{"formula": "Rb2SrP4O12", "sg": "I-4, No. 82", "xc": "HSE06", "net magnetic moment [μB per atom]": 0.00}
{"formula": "La3MnSi6", "sg": "Cmcm, No. 63", "xc": "r²SCAN", "formation energy [eV per atom]": -0.68}
{"formula": "Zr2P", "sg": "Pnma, No. 62", "xc": "r²SCAN", "volume [Å³ per atom]": 18.8}
{"formula": "LaNiAs", "sg": "P63/mmc", "xc": "r²SCAN", "net magnetic moment [μB per atom]": 0.00}
{"formula": "TlYbCl3", "sg": "Pnma, No. 62", "xc": "r²SCAN+rVV10", "net magnetic moment [μB per atom]": 0.00}
{"formula": "UZr2TaN4", "sg": "R3m, No. 160", "xc": "r²SCAN", "volume [Å³ per atom]": 12.2}
{"formula": "AcSn2Br7", "sg": "C2/c, No. 15", "xc": "HSE06", "theoretical least direct gap [eV]": 3.48}
{"formula": "SrZrN2", "sg": "R-3m, No. 166", "xc": "r²SCAN+rVV10", "density [g/cm³]": 5.94, "energy above competing phases [meV/atom]": -98, "cohesive energy [eV/atom]": 6.02}
{"formula": "Be2PtS3", "sg": "P4_2/mmc, No. 131", "xc": "HSE06", "theoretical band gap [eV]": 2.52}
{"formula": "KSc2SbSe2", "sg": "P-3m1", "xc": "r²SCAN", "formation energy [eV per atom]": -1.61}
{"formula": "TlCr5S8", "sg": "C2/m", "xc": "r²SCAN", "volume [Å³ per atom]": 18.5}
{"formula": "WB2C2", "sg": "P6_3/mmc, No. 194", "xc": "HSE06", "volume [Å³ per atom]": 7.8}
{"formula": "tetragonal BaCN2", "xc": "r²SCAN+rVV10", "shear modulus [GPa]": 31, "Young's modulus [GPa]": 81}
{"formula": "RbNa2P", "sg": "Fm-3m, No. 225", "xc": "r²SCAN", "formation energy [eV per atom]": -0.36}
{"formula": "Tl3MnBr5", "sg": "Cmcm", "xc": "r²SCAN+rVV10", "net magnetic moment [μB per atom]": 0.00}
{"formula": "KZnP", "sg": "P6_3/mmc, No. 194", "xc": "LAK", "volume [Å³ per atom]": 24.6, "experimental value": "volume 24.48 Å³/atom (diffraction)"}
{"formula": "Zr3BiN", "sg": "Cmcm", "xc": "r²SCAN", "net magnetic moment [μB per atom]": 0.00}
{"formula": "CeNb3O9", "sg": "C2/m, No. 12", "xc": "r²SCAN", "density [g/cm³]": 5.99, "energy above competing phases [meV/atom]": 4, "cohesive energy [eV/atom]": 6.87}
{"formula": "As2Te3", "sg": "C2, No. 5", "xc": "rev-vdW-DF2", "formation energy [eV per atom]": 0.05, "experimental value": "As2Te3 (C2/m): formation enthalpy -0.0781 eV/atom (298 K)"}
{"formula": "CsBi2O5F", "sg": "I4_1md, No. 109", "xc": "r²SCAN", "density [g/cm³]": 6.68, "energy above competing phases [meV/atom]": 84, "cohesive energy [eV/atom]": 3.55}
{"formula": "NbV3O6", "sg": "R3, No. 146", "xc": "r²SCAN+U", "density [g/cm³]": 5.29}
{"formula": "MgFe(OH)4", "sg": "P-3m1, No. 164", "xc": "r²SCAN+rVV10", "density [g/cm³]": 3.07, "energy above competing phases [meV/atom]": 47, "cohesive energy [eV/atom]": 4.27}
{"formula": "Mn2Ni4InSn", "sg": "P4/mmm, No. 123", "xc": "r²SCAN", "density [g/cm³]": 8.79, "energy above competing phases [meV/atom]": 29, "cohesive energy [eV/atom]": 4.07, "states at Fermi level [per eV per atom]": 0.62}
{"formula": "Rb2Pt3O8", "sg": "Pmma", "xc": "r²SCAN+rVV10", "remark": "the magnetic order is undecided", "largest atomic moment [μB]": 0.22, "magnetisation [T]": 0.00, "lead of parallel spins over the best other order [meV per magnetic atom]": -1}